Calculations on V4GaGe in P4/mmm with DFT-r2SCAN yield an a-axis lattice constant of 3.154 Å and a lattice parameter c of 8.189 Å. Calculations on Hf3TaC2N2 in Cmmm with DFT-r2SCAN yield an a-axis lattice constant of 6.430 Å, a length of lattice vector b of 9.031 Å and a lattice parameter c of 3.213 Å. With DFT-r2SCAN, we obtain for the Sb_V defect (4-fold site) in Sc2VO5 in I-4 (on 1 of 5 sublattice sites) an a-axis lattice constant of 7.790 Å, a lattice parameter c of 14.62 Å, a mean dopant-site bond length (CN = 4) of 1.888 Å and a volume change per atom of 0.913 %. Calculations on the I_Cl defect in Ba2NCl in R-3m (on 1 of 7 sublattice sites) with DFT-r2SCAN yield an a-axis lattice constant of 4.121 Å, a lattice parameter c of 23.20 Å, a mean dopant-site bond length (CN = 6) of 3.463 Å and a volume change per atom of 2.336 %. Calculations on MgAg3In3 in R-3 with DFT-r2SCAN yield an a-axis lattice constant of 8.018 Å, a lattice parameter c of 16.73 Å, a crystal density of 7.406 g/cc, a mean NN distance of 2.788 Å and a smallest interatomic separation of 2.782 Å. Calculations on BSF in Amm2 with rVV10 yield an a-axis lattice constant of 2.992 Å, a length of lattice vector b of 6.358 Å and a lattice parameter c of 5.411 Å. Calculations on the P_O defect (1-fold site) in AgCrO3F in C2/m (on 1 of 12 sublattice sites) with rVV10 yield an a-axis lattice constant of 9.843 Å, a length of lattice vector b of 7.528 Å, a lattice parameter c of 4.941 Å, an average distance from the dopant site to its nearest neighbor of 2.184 Å and a volume change per atom of 4.287 %. Calculations on GeAs2 in Pbam with r²SCAN+D3(BJ) yield an a-axis lattice constant of 10.28 Å, a length of lattice vector b of 14.92 Å, a lattice parameter c of 3.728 Å, a crystal density of 5.171 g/cc, a mean NN distance of 2.444 Å and a mean interlayer distance of 7.459 Å. In experiments on GeAs2 (Pbam), a = 10.16, b = 14.76, c = 3.728 Å (on the paper's own axes).